Calculated properties

crystal, symmetry, system, method, remark, result, observed
hexagonal GaAs, P6_3/mmc, -, RPBE, -, density of states within about 0.2 eV of the Fermi level 0.479 states/eV per atom; energy relative to the zinc blende structure 377.6 meV/atom, -
tetragonal Ni6InAs, P4/mmm, -1.2% biaxial strain in the (100) plane, PBE, doubtful, density of states within about 0.2 eV of the Fermi level 0.619 states/eV per atom, -
rhombohedral HfSnNO, R3m, -, PBE, -, density of states within about 0.2 eV of the Fermi level 0.125 states/eV per atom, -
rhombohedral K2Mg3Ga3, R3m, +3.38% shear strain between [11-20] and [1-100], PBEsol, -, density of states within about 0.2 eV of the Fermi level 0.317 states/eV per atom; energy relative to the unstrained cell 0.907 meV/atom; shear stress 0.352 GPa, -
HfZrSiGe, Pm, +1% biaxial strain in the (001) plane, WC, -, density of states within about 0.2 eV of the Fermi level 0.308 states/eV per atom, -
BiTaSe4, Cm, -, PBE+D3(BJ), -, density of states within about 0.2 eV of the Fermi level 0.342 states/eV per atom, -
face-centered cubic Pb, -, -, WC, -, "density of states within about 0.2 eV of the Fermi level 0.493 states/eV per atom; mean Fermi velocity 14.24 10⁵ m/s; Drude plasma energy (mean over directions) 9.459 eV; resistivity times mean free path, ρλ (mean over directions) 8.009 10⁻¹⁶ Ω m²", plasma energy 7.36 eV (Drude fit by eye to infrared optical constants)
tetragonal PtZrP2, P4/nmm, -, PBE, -, density of states within about 0.2 eV of the Fermi level 0.493 states/eV per atom, -
monoclinic ZrPt3Si4, Pm, -, PBEsol, -, density of states within about 0.2 eV of the Fermi level 0.513 states/eV per atom, -
CdBe2Ge2, P4/nmm, -, PBE, -, density of states within about 0.2 eV of the Fermi level 0.201 states/eV per atom, -
orthorhombic Ag3Sb, Pmmn, -, LDA, -, density of states within about 0.2 eV of the Fermi level 0.232 states/eV per atom, -
ZrTa2TiSi4, Pmm2, "+1.5% uniaxial strain along [010], other dimensions held", PBE, -, "density of states within about 0.2 eV of the Fermi level 0.549 states/eV per atom; energy relative to the unstrained cell 2.660 meV/atom; uniaxial stress, positive in tension 3.523 GPa", -